{"compound": "L12 FePt3", "space_group": "Pm-3m", "system": "+0.8% biaxial strain in the (001) plane", "method": "DFT-PBEsol", "remark": "not the ground state", "net magnetic moment μ [μB/atom]": 1.07, "lab value": "unstrained Fe0.25Pt0.75 (alloy, Fm-3m): saturation moment per atom = 0.94 μB (4.2 K, magnetization)"}
{"compound": "η-Mn3N2", "system": "FM", "method": "AM05", "remark": "doubtful: the result may owe much to the strain of another method's geometry", "net magnetic moment μ [μB/atom]": 1.76}
{"compound": "Co5 Mo1", "space_group": "Cmmm", "system": "-1.5% (100) biaxial strain", "method": "DFT-PBEsol", "net magnetic moment μ [μB/atom]": 0.62}
{"compound": "C5 Cr1 Sn4", "space_group": "P3m1", "method": "DFT-PBEsol", "net magnetic moment μ [μB/atom]": 0.20}
{"compound": "Br7 K1 Mn2", "space_group": "Cmmm", "method": "TM", "remark": "not the ground state", "net magnetic moment μ [μB/atom]": 0.80}
{"compound": "Ag1 Co1 Mg4 Pd2", "space_group": "R-3m", "method": "DFT-r2SCAN", "remark": "not the ground state", "net magnetic moment μ [μB/atom]": 0.20}
{"compound": "Mn1 Ni5", "space_group": "Cmmm", "method": "DFT-PBEsol", "net magnetic moment μ [μB/atom]": 0.99}
{"compound": "Cl3 Cr1 F1 Tl2", "space_group": "Immm", "method": "vdW-DF2", "net magnetic moment μ [μB/atom]": 0.57}
{"compound": "F6 Re1", "space_group": "P-31m", "method": "rev-vdW-DF2", "net magnetic moment μ [μB/atom]": 0.14}
{"compound": "C1 Cr1 Fe2 Sn1", "space_group": "P4/mmm", "system": "-2% (001) biaxial strain", "method": "DFT-r2SCAN", "net magnetic moment μ [μB/atom]": 1.24}
{"compound": "F3 Mo1", "space_group": "Pm-3m", "method": "AM05", "net magnetic moment μ [μB/atom]": 0.73}
{"compound": "Mo3 Te8 Ti1", "space_group": "C2/m", "system": "with the lattice vectors of Zr3TiTe8", "method": "rev-vdW-DF2", "net magnetic moment μ [μB/atom]": 0.10}